First-principles data

## In2GaAlSb4 (P3m1), -2.4% biaxial strain in the (0001) plane
LDA results
calculated band gap: 0.00 eV

## silver vanadium oxide Ag4V2O7 (P-3m1)
PBE results
minimum optical phonon frequency ω_min at the Γ point (imaginary modes negative): -147.1 cm-1

## Co3GeSi2 (Cmmm)
LDA results
remark: doubtful: it includes the strain energy of another functional's geometry
formation energy: -0.39 eV/atom

## marcasite-type RuSb2 (Pnnm), +1.5% biaxial strain in the (100) plane, other dimensions held
PBE results
remark: doubtful: so small a gap may close between the k-points
calculated band gap: 0.06 eV
experiment: unstrained RuSb2 (Pnnm): band gap = 0.3 eV (powder, 300 K, thermal activation of conductivity)

## LaScAl2O6 (Imm2)
PBEsol results
average volume per atom: 10.2 Å^3/atom

## Pt-Pd-Ga compound PtPdGa2 (P4/mmm)
AM05 results
average volume per atom: 14.5 Å^3/atom

## InGaN2 (Cm), -4.5% uniaxial strain along [001]
GFN1-xTB (tight binding) results
ΔE vs. the undeformed cell: 10.00 meV per atom
uniaxial stress σ (positive in tension): -4.566 GPa

## WZ InP
PBE results
remark: without LO-TO splitting
highest-frequency Γ mode without LO–TO splitting: 314 cm-1
experiment: InP (zinc blende, F-43m): highest zone-centre phonon = 305 cm⁻¹ (single crystal, 300 K, Raman scattering)